Simulation summary

Calculations on ThCu₂Ba₂S₅ (No. 12) with Boltzmann equation in r²SCAN+rVV10 yield a share of the lattice thermal conductivity that is tunnelling between modes in r2SCAN with dispersion forces at 300 K of 5.69 %, a ratio of the best direction's lattice thermal conductivity to the worst's at 300 K by the Boltzmann equation in r2SCAN of 1.66, a lattice thermal conductivity in its worst direction at 300 K by the Boltzmann equation in r2SCAN of 1.81 W/(m K), a mean width of the phonons, as a share of their frequency, in r2SCAN with dispersion forces at 300 K of 3.2 % and a mean lattice thermal conductivity at 300 K by the Boltzmann equation in r2SCAN of 2.32 W/(m K).
Calculations on scheelite-type yttrium orthovanadate (No. 88) with r²SCAN+rVV10 yield a volume of 12 Å³ per atom. When YVO4 (I41/amd) is measured, the volume is 13.28 Å³/atom (diffraction).
With r²SCAN+rVV10, from the Fermi surface, we obtain for zirconium tritelluride (No. 11) a mean plasma frequency of 3.33 eV.
Calculations on RhLiS₂ (No. 164) with r²SCANh yield a theoretical band gap of 1.8 eV.
Calculations on B33 PtZr with r²SCAN yield a density of 12.42 g/cm³, an energy above competing phases of -136 meV/atom, a cohesive energy of 6.89 eV/atom and a states at Fermi level of 0.38 per eV per atom.
Calculations on Bi₂Au₂Ce₃Sb (No. 194) with r²SCAN+rVV10 yield an energy of formation of -1.0 eV per atom.
With r²SCAN, we obtain for a (1 2 1)-oriented surface of Mg₄La₃Si₄ (No. 71) a surface energy of 0.7 J/m².
Calculations on perovskite strontium hafnium sulfide with r²SCAN+rVV10 yield a net moment of 0.0 μB per atom.
With Boltzmann equation in r²SCAN, we obtain for WMn₃O₆ (No. 148) (remark: without scattering by spins) a ratio of the best direction's lattice thermal conductivity to the worst's at 300 K by the Boltzmann equation in r2SCAN of 1.24, a lattice thermal conductivity in its worst direction at 300 K by the Boltzmann equation in r2SCAN of 1.62 W/(m K) and a mean lattice thermal conductivity in r2SCAN at 300 K of 1.88 W/(m K).
Calculations on Cr₂Ga₄O₉ (No. 165) with r²SCAN+U yield an energy of formation of -2.2 eV per atom.
Calculations on Hf3Pd4Ge4 (Immm) with r²SCAN yield an energy of formation of -0.7 eV per atom.
Calculations on the (041) surface of NbTe5 (Cmcm) with r²SCAN+rVV10 yield a work function of 4.4 eV.